Compound & Symmetry & System & Method & Remark & Result & experiment \\
\hline
Cd$_{3}$S$_{2}$Se & P3m1, no. 156 & (11$\bar{2}$0) facet, 4.3 Å thick film & HSE06 hybrid DFT & - & calculated min. direct gap 2.975 eV & - \\
WCu & Cmme, no. 67 & (110) facet, 10.2 Å thick film & DFT (PBEsol) & doubtful: it includes the strain energy of another functional's geometry & surface energy γ 2.62 J/m² & - \\
low cristobalite (SiO$_{2}$) & - & (100) facet, 5.0 Å thick film & DFT (PBEsol) & - & average nearest-neighbor distance 1.632 Å; film thickness measured between the outermost atomic centers 2.129 Å; closest atom–atom distance 1.618 Å & - \\
Sc$_{2}$Ge$_{2}$S$_{5}$ & - & 2D slab & revPBE & - & ionization potential (IP) 6.05 eV & - \\
Y$_{3}$Au$_{3}$Sb$_{4}$ & I$\bar{4}$3d, no. 220 & Hg incorporated on the Au sublattice, 8.33% Hg doping & r2SCAN meta-GGA & - & cell parameter a 9.927 Å; average of the 8 shortest interatomic distances from the doping site 2.991 Å; relative change in volume per atom 0.650 % & - \\
zinc-blende CdTe & F-43m & - & DFT (PBEsol) & - & cell volume per atom 34.1 Å³/atom & volume 34.01 Å³/atom (diffraction) \\
In$_{5}$GaTe$_{2}$Se$_{4}$ & Cm, no. 8 & 2D slab, 2-layer stack & HSE06@PBE & doubtful & ionization potential (IP) 5.83 eV & - \\
CuPt-ordered GaAs$_{0.5}$Sb$_{0.5}$ & - & Ge incorporated on the As sublattice, substitution level 1/7 & PET-MAD-S 1.6 (machine-learned potential) & - & ΔE$_{sub}$ 0.81 eV & - \\
TiIrO$_{4}$ & P2$_{1}$/c, no. 14 & - & MACE-MPA-0 (machine-learned potential) & - & Hill shear modulus 98.50 GPa; polycrystalline Young's modulus (Hill) 260.9 GPa & - \\
rock-salt TiN & Fm-3m & O substituting for N, 1 in 16 & DFT (PBEsol) & - & cell parameter a 4.209 Å; average of the 6 shortest interatomic distances from the doping site 2.196 Å; relative change in volume per atom 0.310 % & - \\
MnP-type PtGe & Pnma & - & DFT-LDA & - & cell volume per atom 15.8 Å³/atom & volume 16.08 Å³/atom (diffraction) \\
Pd$_{2}$LiBi & Fm$\bar{3}$m, no. 225 & - & DFT (PBE) & - & average DOS within approximately ±0.2 eV of the Fermi level 0.425 states/eV per atom; average Fermi velocity 7.059 10⁵ m/s & - \\
CsCl-type CoAl & - & (110) facet, 6.0 Å thick film & DFT (PBE) & - & work function φ 4.65 eV & - \\
BaLa2HfO6 & P21/c & (001) surface, 4.4 Å film & WC & - & ionization potential (IP) 2.92 eV & - \\
CaNi$_{2}$Si & P6$_{3}$/mmc, no. 194 & - & DFT (PBE) & - & average DOS within approximately ±0.2 eV of the Fermi level 0.561 states/eV per atom & - \\
MgAl & R$\bar{3}$m, no. 166 & Sn incorporated on the Al sublattice, substitution level 1/16 & DFT (PBEsol) & - & average DOS within approximately ±0.4 eV of the Fermi level 0.439 states/eV per atom & - \\
LaSO & Cmce & (110) surface, 10.7 Å film & DFT (PBEsol) & - & surface energy γ 0.97 J/m² & - \\
α-WO$_{3}$ & P4/nmm, no. 129 & F incorporated on the O sublattice (next to 1 W), doped at 1 in 24, biaxially strained by -0.8% in the (001) plane & DFT-LDA & - & ΔE$_{sub}$ -0.98 eV & - \\
InGaAlN$_{3}$ & Imm2, no. 44 & neutral In vacancy defect, 30 atoms/cell & PW91 & - & total spin moment m$_{s}$ of the cell 3 μB; largest local spin magnetic moment μ$_{spin}$ 0.428 μB & - \\
TiNbO$_{4}$ & I$\bar{4}$m2, no. 119 & - & HSE03 & - & calculated E$_{gap}$ 0.00 eV & - \\
AuCo$_{3}$Sn$_{4}$ & P2/m, no. 10 & - & PET-OMat-S (machine-learned potential) & - & compression modulus 104 GPa & - \\
Pd$_{4}$S & P$\bar{4}$2$_{1}$c, no. 114 & (100) facet, 7.7 Å thick film & PET-MAD-S 1.6 (machine-learned potential) & - & surface energy γ 1.42 J/m² & - \\
W3Ag & Cmmm & (010) surface, 8.8 Å film & DFT (PBE) & - & work function φ 4.73 eV & - \\
L10 NiZn & P4/mmm & (110) surface, 9.6 Å film & DFT (PBE) & - & work function φ 4.46 eV & - \\
rock-salt ScN & Fm$\bar{3}$m, no. 225 & neutral Sc vacancy defect, 32 atoms/cell & DFT (PBEsol) & doubtful & total spin moment m$_{s}$ of the cell 1 μB & - \\
AgSe & F$\bar{4}$3m, no. 216 & neutral Se vacancy defect, 32-atom host supercell, Se-rich regime & PBE+D4 & - & E$_{form}$ 0.49 eV & - \\
zircon-type YVO$_{4}$ & - & (100) facet, 10.7 Å thick film & DFT (PBEsol) & - & average nearest-neighbor distance 1.794 Å; film thickness measured between the outermost atomic centers 9.603 Å; closest atom–atom distance 1.661 Å & - \\
HfPtSi & Pnma, no. 62 & neutral Pt vacancy defect, 24-atom cell, μ$_{i}$ = μ$_{i}$(pure element) & DFT (PBEsol) & doubtful: it includes the strain energy of another functional's geometry & E$_{form}$ 3.27 eV & - \\
2H-WS$_{2}$ & P6$_{3}$/mmc, no. 194 & 2D slab, 2-layer stack & rev-vdW-DF2 & - & calculated E$_{gap}$ 1.41 eV & WS2 (2H monolayer, P63/mmc): optical gap 2.02 eV (monolayer, 300 K, photoluminescence) \\
CoCu$_{3}$ & P4/mmm, no. 123 & (110) facet, 3.5 Å thick film & DFT (PBEsol) & - & magnetization M 0.46 μ_B/atom & - \\
InGa4P5 & Cm & neutral Ga vacancy (site 3 of 4), 30-atom cell & vdW-DF-C09 & doubtful & total spin moment m$_{s}$ of the cell 0.999 μB & - \\
Si3Ge5 & P-43m & - & DFT-LDA & - & isotropic aggregate V$_{S}$ 3.696 km s⁻¹; θ$_{D}$ from elastic constants 441.3 K & - \\